DFT results

When a sheet of GeP (+2.25% biaxial strain in its plane) is calculated with DFT (LDA), the calculated band gap is 1.44 eV. When ordered InP0.5Sb0.5 [R3m] (uniaxial strain ε = -1.2% along [1-100]) is calculated with DFT-PBE, the density of states within about 0.2 eV of the Fermi level is 0.058 states/eV per atom, the energy relative to the unstrained cell is 0.822 meV/atom and the uniaxial stress, positive in tension is -0.709 GPa. When Cu2FeGeS4 [Fmm2] is calculated with mBJ, the largest spin moment on one atom is 3.338 μB. As measured, Cu2FeGeS4 (I-42m) has an ordered moment of 3.5 μB (for Fe, give or take 0.3, at 4.2 K, by neutron diffraction, on a powder). When CoNiAu2Sn4 [P2/m] (biaxially strained by +2% in the (100) plane) is calculated with DFT (r2SCAN), the longest distance from Au to its first shell of neighbours is 2.893 Å and the strain normal to the (100) plane is -1.343 %. When Sr2HfRuO6 [P4/mbm] is calculated with DFT (LDA), the density of states within about 0.4 eV of the Fermi level is 0.360 states/eV per atom and the energy relative to the I4/m order is 2.666 meV/atom. When TaMoS4 [P-6m2] (biaxially strained by +1% in the (0001) plane) is calculated with PBE+D3(BJ), the density of states within about 0.2 eV of the Fermi level is 0.393 states/eV per atom, the energy relative to the unstrained cell is 2.704 meV/atom and the mean in-plane stress, positive in tension is 2.580 GPa. We ran SCAN on alpha-zirconium and found that its density of states within about 0.2 eV of the Fermi level is 0.882 states/eV per atom and its mean Fermi velocity is 3.308 10⁵ m/s. When TaPtAs2Br2 [Pm] (uniaxial strain ε = -0.5% along [010]) is calculated with rev-vdW-DF2, the density of states within about 0.2 eV of the Fermi level is 0.366 states/eV per atom. We ran DFT-PBE on Co3NiSiGe [Pm] (biaxially strained by +1.5% in the (010) plane) and found that its volume is 11.4 Å³ per atom. When HfV2IrO8 [C2/m] is calculated with PET-OMat-S (machine-learned potential), the volume is 11.1 Å³ per atom. We ran hybrid DFT (HSE06) on ordered Cs0.5Na0.5Cl [Cmcm] and found that its calculated smallest direct gap is 5.981 eV. When WSeTe [P-6m2] (+0.5% biaxial strain in the (0001) plane) is calculated with rev-vdW-DF2, the strain normal to the (0001) plane is -0.239 %. We ran DFT-PBE on a sheet of SnSe and found that its lowest optical phonon at the zone centre (negative if imaginary) is 148.2 cm⁻¹. We ran DFT-PBE on Ir5Co3Al8 [Pmmm] (remark: doubtful: it includes the strain energy of another functional's geometry) and found that its energy of formation is -0.77 eV per atom. When ordered Ga0.75Al0.25As [Pmm2] (biaxially strained by -2% in the (100) plane) is calculated with PET-OMAD-S (machine-learned potential), the energy relative to the unstrained cell is 7.795 meV/atom and the mean in-plane stress, positive in tension is -2.778 GPa. When FeReO3F2 [Cmcm] is calculated with DFT (r2SCAN), the largest spin moment on one atom is 3.660 μB. We ran PBE+U on Gd2Fe3Si6 [Cmmm] and found that its volume is 16.1 Å³ per atom. We ran DFT-PBE on NaLiNi2O4 [C2/m] and found that its lattice constant a is 10.06 Å, its lattice constant b is 2.835 Å, its density is 4.613 g/cm³, its mean distance to the nearest neighbour is 1.987 Å, its β of the conventional cell is 97.41 ° and its shortest distance from Li to its first shell of neighbours is 2.182 Å. We ran MEAM (force field) on δ-Pd2Al3 [P-3m1] and found that its volume is 14.8 Å³ per atom. When HfSnSi2O8 [Immm] is calculated with PBE+U, the volume is 10.5 Å³ per atom. When ordered Sn0.5Si0.5O2 [C2221] (uniaxial ε_[100] = +2.4%, ε_⊥ = 0) is calculated with revPBE+D3(BJ), the calculated smallest direct gap is 3.126 eV. We ran DFT-PBEsol on Nb2AuCuSi4 [P-4m2] and found that its calculated band gap is 0.00 eV. We ran DFT-PBE on PtPdNi2 [P4mm] and found that its Drude plasma energy (along c) is 5.207 eV, its resistivity times mean free path, ρλ (mean over directions) is 6.777 10⁻¹⁶ Ω m², its resistivity times mean free path, ρλ (in the basal plane) is 6.114 10⁻¹⁶ Ω m² and its resistivity times mean free path, ρλ (along c) is 8.651 10⁻¹⁶ Ω m². We ran TPSS on Cs6CuAgO2 [P-6m2] (-1.5% biaxial strain parallel to (0001), zero out-of-plane strain) and found that its calculated smallest direct gap is 1.618 eV. When ordered Mg0.5Cd0.5Co2O3 [Cm] is calculated with DFT-PBEsol (remark: not the ground state), the density of states within about 0.4 eV of the Fermi level is 0.696 states/eV per atom, the spin polarisation near the Fermi level is -86.87 % and the largest spin moment on one atom is 2.556 μB. When ordered Sr0.5Ba0.5HfO3 [Fm-3m] is calculated with DFT-PBE, the energy of formation is -3.39 eV per atom. When CdCu3S4 [P3m1] is calculated with WC, the calculated band gap is 0.00 eV. We ran DFT (LDA) on Au5CuSn6 [P-3m1] and found that its density of states within about 0.4 eV of the Fermi level is 0.325 states/eV per atom. We ran DFT-PBEsol on VWTi2O8 [Pmmm] (on the lattice of HfWTi2O8) and found that its net moment is 0.17 μB per atom. When AuCuIn2O4 [C2/m] (-1.6% uniaxial strain along [100]) is calculated with vdW-DF, the mean electron mass is 0.54 electron masses. When ordered W0.75Mo0.25Ge0.25Si1.75 [Imm2] is calculated with DFT-PBE (remark: doubtful: it includes the strain energy of another functional's geometry), the energy of formation is -0.33 eV per atom. We ran HSE06@PBE on NaMgAs [P63/mmc] and found that its calculated smallest direct gap is 1.062 eV.